Calculated properties

Al10 Mo1 Nb1 (#148), -2% uniaxial strain parallel to [0001] by DFT-PBEsol -> V/N 15.4 A^3/atom
pyrite-type silicon dioxide (#205), under an applied pressure of 8 GPa by DFT-PBE -> lattice parameter a 4.466 Å, calculated density 4.481 g/cm³, average nearest-neighbor distance ⟨dNN⟩ 1.825 Å, smallest separation between any silicon atom and another atom 1.825 Å [lab value: SiO2 (amorphous, fused quartz fiber) at ambient pressure: density 2.2 g/cm³]
MgCu5O6 (Cm) by DFT-PBE -> magnetic moment per atom 0.15 Bohr magnetons per atom
Ba3 O9 Sn1 Ti2 (#35) by LAK (remark: doubtful) -> electron band mass 1.19 m₀
zirconium orthogermanate (#125) by MACE-MPA-0 (machine-learned potential) -> G_VRH 70.91 GPa, modulus of elasticity (Hill average) 192.0 GPa, ν_VRH 0.354, longitudinal wave speed cL in a polycrystal 7.309 km/s, transverse elastic wave velocity in the polycrystal 3.475 km/s, θD from elastic constants 527.5 K
ordered SnS1.5Se0.5 (#8) by PBE+D3(BJ) -> lattice parameter a 24.39 Å, b lattice parameter 3.712 Å, lattice parameter c 6.418 Å, calculated density 4.886 g/cm³, average nearest-neighbor distance ⟨dNN⟩ 2.606 Å, cell angle beta (conventional cell) 105.2 degrees
CoNi2AgAl4 (P4/mmm) by DFT (LDA) -> V/N 12.3 A^3/atom
Li1 S2 Sb1 (#166) by DFT-PBE -> C33 67.03 GPa, C44 22.48 GPa, ν_VRH 0.239, longitudinal wave speed cL in a polycrystal 4.615 km/s, transverse elastic wave velocity in the polycrystal 2.701 km/s, θD from elastic constants 324.0 K
As8 Hf3 Si3 (#5) by DFT-PBEsol -> ΔHf -0.24 eV/atom
InGa2Al3As6 (Cm), on the lattice of InGa2Al3P6 by DFT-PBEsol -> calculated band gap 1.02 eV
Mg5 O6 Zn1 (#157), under an applied pressure of 10 GPa by DFT-PBEsol -> lowest optical-branch frequency at the BZ center (negative for an imaginary mode) 157.1 1/cm, average electronic part of the relative permittivity 3.183, polarization-averaged long-wavelength refractive index 1.784, refractive index difference ne − no 0.030
BiInSe2Te, sheet, -1% biaxial strain in its plane by PBE0@PBE -> calculated band gap 2.00 eV
Al1 Ga2 In1 O6 (#146), (0001)-plane biaxial strain: +0.5% by MACE-MPA-0 (machine-learned potential) -> V/N 10.4 A^3/atom
alpha-PbO2-type SnO2 (Pbcn), at 6 GPa by DFT-PBE -> V/N 11.9 A^3/atom [lab value: SnO2 (P42/mnm) at ambient pressure: volume 11.92 Å³/atom (diffraction)]
O5 Ti1 W1 (#6) by DFT-PBE (remark: doubtful) -> electron band mass 0.79 m₀
zinc-blende indium(III) phosphide by SevenNet-0 (machine-learned potential) -> V/N 26.4 A^3/atom [lab value: volume 25.41 Å³/atom (diffraction)]
Co2 Fe3 Pt1 (#65) by DFT-PBE -> ΔHf -0.06 eV/atom
Ba2 Hf1 O8 Si2 (#100) by DFT (LDA) (remark: doubtful) -> orientationally averaged effective hole mass (harmonic average) 3.284 m₀
Ga2Al2SbAs3 (Amm2) by DFT-HSE06 -> calculated band gap 1.16 eV
I6 Pb1 Ti1 (#146) by vdW-DF2 -> G_VRH 8.03 GPa, modulus of elasticity (Hill average) 20.90 GPa, C11 29.61 GPa, C12 13.01 GPa, C13 10.96 GPa
Ag2 Au3 Pd4 Sn3 (#164), (11-20)-plane biaxial strain: +1.2% by PET-OMat-S (machine-learned potential) -> strain energy Es 1.906 meV atom⁻¹, mean in-plane normal stress in the tension-positive convention 1.343 GPa
dichromium tritelluride (#148), +2.4% uniaxial strain parallel to [0001] by DFT (LDA) -> maximum spin magnetic moment on a single atom 2.510 μB, strain energy Es 1.844 meV atom⁻¹, axial stress under uniaxial loading (tensile positive) 1.165 GPa [lab value: unstrained Cr2Te3 (trigonal, Cr-deficient NiAs-type, P-31c): ordered moment 2.6 μB (for Cr, neutron diffraction)]
C2 Pd1 Y1 (#38) by PET-OMat-S (machine-learned potential) -> G_VRH 58.76 GPa, modulus of elasticity (Hill average) 153.4 GPa, ν_VRH 0.305, longitudinal wave speed cL in a polycrystal 5.630 km/s, transverse elastic wave velocity in the polycrystal 2.982 km/s, θD from elastic constants 413.9 K
ordered Ge0.5Si0.5O2 (#65), +1% uniaxial strain parallel to [010] by DFT-PBE -> lattice parameter a 6.134 Å, b lattice parameter 6.264 Å, lattice parameter c 2.793 Å, calculated density 5.097 g/cm³, average nearest-neighbor distance ⟨dNN⟩ 1.825 Å, minimum distance from Si to its nearest neighbors 1.810 Å
W2Ta3 (Fmmm) by DFT (LDA) -> density of states within about 0.2 eV of the Fermi energy 0.841 states/eV per atom
zirconium monosilicide (#194), (0001)-plane biaxial strain: -0.8% by DFT-r2SCAN (remark: doubtful: the k-mesh, or the interpolation on it, may be too coarse) -> density of states within about 0.2 eV of the Fermi energy 0.313 states/eV per atom, ⟨vF⟩ 4.705 10⁵ m/s
NiAs-type magnesium telluride (#194), (10-10)-plane biaxial strain: +1% by DFT-PBEsol -> electron band mass 0.28 m₀
ordered Ge0.125Si0.875 (#215), (001)-plane biaxial strain: -2.4% by GW (G₀W₀@PBE) -> calculated direct gap Eg,dir 0.660 eV
chalcopyrite copper gallium ditelluride, (001)-plane biaxial strain: +0.8% by PBE0 -> calculated direct gap Eg,dir 1.691 eV [lab value: unstrained CuGaTe2 (chalcopyrite, I-42d): band gap 1.2 eV (300 K)]
Al1 As6 Ga3 In2 (#156) by DFT-r2SCAN -> V/N 24.6 A^3/atom
AuAs3 (P4/mmm) by DFT-PBEsol (remark: doubtful) -> density of states within about 0.2 eV of the Fermi energy 0.435 states/eV per atom, ⟨vF⟩ 11.08 10⁵ m/s
ordered Hf0.5Zr0.5O2 (#7) by DFT (LDA) -> calculated direct gap Eg,dir 4.113 eV